DFT results

Calculations on AgCu5I6 (Pm) with PBE yield a unit-cell edge length a of 7.595 Å, a lattice constant b of 4.362 Å, a lattice parameter c of 10.77 Å and an angle β between the conventional lattice vectors a and c of 90.21 deg.
With PBE+D3(BJ), we obtain for ordered Mg0.5Hg0.5I2 (P21/m) a unit-cell edge length a of 8.668 Å, a lattice constant b of 4.356 Å, a lattice parameter c of 13.38 Å, a D_calc of 5.089 g/cc, an average nearest-neighbor distance of 2.774 Å and an angle β between the conventional lattice vectors a and c of 108.9 deg.
With PBE, we obtain for Cd at the Ga position in CuAu-ordered In0.5Ga0.5Sb (1-in-8 replacement) a unit-cell edge length a of 4.561 Å, a lattice parameter c of 6.447 Å, a mean dopant–neighbour distance over the 4 closest atoms of 2.833 Å and a per-atom volume change ΔV/V0 of 0.824 %.
With PBE, we obtain for Pt3Ge2 (Cmcm) a unit-cell edge length a of 3.536 Å, a lattice constant b of 12.27 Å, a lattice parameter c of 7.645 Å, a D_calc of 14.63 g/cc, an average nearest-neighbor distance of 2.586 Å and a minimum nearest-neighbour distance of 2.573 Å.
Calculations on Ga2Al2P3As (Pmm2) with PBE yield a unit-cell edge length a of 3.936 Å, a lattice constant b of 7.871 Å and a lattice parameter c of 5.557 Å.
With PBE+D3(BJ), we obtain for Sn at the In position in ordered In0.25Ga0.75Se (P3m1) (1-in-4 replacement) a unit-cell edge length a of 3.842 Å, a lattice parameter c of 16.11 Å, a mean dopant–neighbour distance over the 4 closest atoms of 2.659 Å and a per-atom volume change ΔV/V0 of -0.102 %.
With PBE, we obtain for Al substituting for Si in GeSiO4 (Cmmm) (1 in 4) a unit-cell edge length a of 6.186 Å, a lattice constant b of 6.205 Å, a lattice parameter c of 2.824 Å, a mean dopant–neighbour distance over the 6 closest atoms of 1.897 Å and a per-atom volume change ΔV/V0 of 1.873 %.
Calculations on rock salt ZrC with PBEsol yield a unit-cell edge length a of 4.672 Å. Experimentally, it has a = 4.696 Å (polycrystal, 97.3% dense, XRD with Si internal standard).